{"compound": "LaCu3Pt2", "space_group": "P6/mmm", "system": "+1.6% uniaxial strain along [1-100], other dimensions held", "method": "r2SCAN meta-GGA", "mean NN distance [Å]": 2.684, "minimum first-shell coordination distance d_min of Pt [Å]": 2.611, "longest Pt bond length in the first coordination shell [Å]": 2.620}
{"compound": "Zr₂Nb₂WRe", "space_group": "C2/m, #12", "method": "r2SCAN meta-GGA", "ΔEf [eV atom⁻¹]": -0.20}
{"compound": "Ti₄Al₂CN", "space_group": "P-3m1, #164", "method": "MS2", "D(E) averaged from about 0.2 eV below to about 0.2 eV above EF [states/eV per atom]": 0.412}
{"compound": "hcp Cu", "space_group": "P6₃/mmc, #194", "system": "+1.6% (0001) biaxial strain", "method": "DFT (PBEsol)", "frequency of the lowest Γ-point optical mode (negative values denote imaginary frequencies) [cm-1]": 118.5}
{"compound": "Al6AsSb5", "space_group": "Cm", "method": "DFT (PBEsol)", "hole eff. mass (directional harmonic avg.) [m₀]": 0.185}
{"compound": "SrCaGe", "space_group": "Pnma, #62", "measured": "volume 30.77 Å³/atom (diffraction)", "method": "DFT (PBE)", "volume [Å³ per atom]": 31.0}
{"compound": "SnSi3C4", "space_group": "P-43m", "system": "-1% uniaxial strain along [111]", "method": "DFT (PBE)", "volume [Å³ per atom]": 11.7}
{"compound": "BeGeCTe", "space_group": "I2₁2₁2₁, #24", "method": "PET-MAD-S 1.6 (machine-learned potential)", "volume [Å³ per atom]": 16.8}
{"compound": "zinc-blende GaBi", "space_group": "F-43m", "method": "DFT (PBE)", "bulk modulus B0 [GPa]": 37}
{"compound": "Sb", "space_group": "Pm-3m, #221", "system": "P = 4.5 GPa", "measured": "Sb (Pm-3m) at ambient pressure: volume 31.55 Å³/atom (diffraction)", "method": "DFT (PBEsol)", "volume [Å³ per atom]": 27.0}
{"compound": "InScNP", "space_group": "P3m1", "method": "PBE0", "computed direct band gap [eV]": 2.309}
{"compound": "Tl₁₂NFBr₈", "space_group": "P4/m, #83", "system": "[001]–[100] shear strain: +4.5%", "method": "DFT (PBE)", "mean NN distance [Å]": 2.935, "minimum first-shell coordination distance d_min of Br [Å]": 3.245, "longest Br bond length in the first coordination shell [Å]": 3.567}
{"compound": "La₂YScO₆", "space_group": "P3m1, #156", "method": "SevenNet-l3i5 (machine-learned potential)", "remark": "without LO-TO splitting", "top zone-centre optical mode [cm-1]": 596}
{"compound": "BiTe", "space_group": "Fm-3m, #225", "method": "DFT (PBE)", "D(E) averaged from about 0.2 eV below to about 0.2 eV above EF [states/eV per atom]": 0.832}
{"compound": "Zn2SeS", "space_group": "P3m1", "method": "PW91", "average electron effective mass [m₀]": 0.13}
{"compound": "AlBN₂", "space_group": "P3m1, #156", "system": "-2.4% biaxial strain in (0001), no Poisson relaxation", "method": "GW (G0W0 from PBEsol)", "computed Eg [eV]": 5.31}
{"compound": "FeNiZnPb", "space_group": "P4mm", "method": "PET-OMat-S (machine-learned potential)", "single-crystal elastic constant C11 [GPa]": 87.25, "single-crystal elastic constant C12 [GPa]": 73.35, "single-crystal elastic constant C13 [GPa]": 63.48, "single-crystal elastic constant C33 [GPa]": 100.3, "single-crystal elastic constant C44 [GPa]": -8.53}
{"compound": "Ge₅C", "space_group": "Imm2, #44", "method": "DFT-LDA", "volume [Å³ per atom]": 18.5}
{"compound": "Na₃Cl₂Br", "space_group": "I4/mmm, #139", "system": "+3% (110) biaxial strain", "method": "DFT (PBE)", "total energy per atom referenced to zero strain [meV/atom]": 5.011, "mean in-plane normal stress in the tension-positive convention [GPa]": 1.179}
{"compound": "Sb₂Te₃", "system": "sheet", "method": "HSE06 hybrid DFT", "computed direct band gap [eV]": 1.229}
{"compound": "NaLi3H4", "space_group": "Pmmm", "system": "-1.5% biaxial strain in the (100) plane", "method": "SevenNet-0+D3(BJ) (machine-learned potential)", "volume [Å³ per atom]": 8.4}
{"compound": "In3GaSb2P2", "space_group": "Cmm2", "method": "DFT (PBEsol)", "remark": "without LO-TO splitting", "top zone-centre optical mode [cm-1]": 295}
{"compound": "GaAl₃S₆", "space_group": "Cm, #8", "method": "DFT (PBEsol)", "volume [Å³ per atom]": 18.6}
{"compound": "HgSiNBi", "space_group": "P3m1", "method": "optB88-vdW", "ΔEf [eV atom⁻¹]": 0.46}